Lattice constant c: calculated and measured

Zr3Ga2 (P4/mbm)
- calculated, DFT-PBEsol: 3.648 Å
- calculated, DFT-r2SCAN: 3.704 Å
- calculated, DFT-PBE: 3.698 Å
- measured: 3.692 Å (diffraction)

LaCo2Ge2 (I4/mmm)
- calculated, DFT-r2SCAN: 10.49 Å
- calculated, DFT-PBEsol: 10.3 Å
- calculated, DFT-PBE: 10.45 Å
- measured: 10.26 Å (powder X-ray diffraction)

KErS2 (R-3m)
- calculated, DFT-PBEsol: 21.51 Å
- measured: 21.77 Å (α-NaFeO2 type, X-ray diffraction)
- measured: 21.866 Å (single crystal, single-crystal X-ray diffraction)

Rb2TcF6 (P-3m1)
- calculated, DFT-PBEsol: 4.793 Å
- calculated, DFT-r2SCAN: 4.736 Å
- measured: 4.798 Å (K2GeF6 type)
- measured: 4.759 Å (200 K, diffraction)

Tl2Ba2CuO6 (I4/mmm)
- calculated, DFT-PBEsol: 23.47 Å
- calculated, DFT-PBE: 23.82 Å
- measured: 23.28 Å (Tl-2201, tetragonal, X-ray diffraction)
- measured: 23.225 Å
- measured: 23.239 Å

pyromorphite (Pb5(PO4)3Cl)
- calculated, DFT-HSE06: 7.337 Å
- calculated, PBE0: 7.332 Å
- calculated, DFT-PBE: 7.382 Å
- measured: 7.33 Å (pyromorphite)
- measured: 7.351 Å (pyromorphite)
- measured: 7.325 Å (apatite)

PbBi6Te10 (R-3m)
- calculated, PBE+D3(BJ): 101.7 Å
- measured: 102.54 Å (diffraction)

PrOI (P4/nmm)
- calculated, DFT-PBE: 10.14 Å
- measured: 9.162 Å (PbFCl type)
- measured: 9.162 Å

EuVO4 (I41/amd)
- calculated, DFT-r2SCAN: 6.36 Å
- calculated, DFT-HSE06: 6.34 Å
- calculated, PBE0: 6.34 Å
- measured: 6.33 Å (ZrSiO4 type)
- measured: 6.367 Å (zircon)

ZrPtGa (P-62c)
- calculated, DFT-r2SCAN: 7.126 Å
- measured: 7.063 Å (X-ray diffraction)

NaMoO2 (R-3m)
- calculated, DFT-PBEsol: 17.74 Å
- calculated, DFT-r2SCAN: 17.69 Å
- measured: 17.12 Å (α-NaFeO2 type)

PaPt3 (P63/mmc)
- calculated, DFT-r2SCAN: 5.083 Å
- measured: 4.957 Å (powder, Debye-Scherrer X-ray diffraction)

Cs6OCl4 (R-3c)
- calculated, DFT-PBEsol: 16.52 Å
- calculated, DFT-PBE: 16.95 Å
- measured: 16.58 Å (diffraction)

BaCd2P2 (P-3m1)
- calculated, DFT-PBEsol: 7.47 Å
- calculated, DFT-PBE: 7.601 Å
- calculated, DFT-r2SCAN: 7.601 Å
- measured: 7.557 Å (powder, Guinier X-ray diffraction)

Hf5CuSb3 (P63/mcm)
- calculated, DFT-r2SCAN: 5.723 Å
- measured: 5.724 Å (Hf5Sn3Cu type)

perovskite RbCuF3 (I4/mcm)
- calculated, DFT-r2SCAN: 7.908 Å
- measured: 7.912 Å (cell quoted from ICSD entry 69656)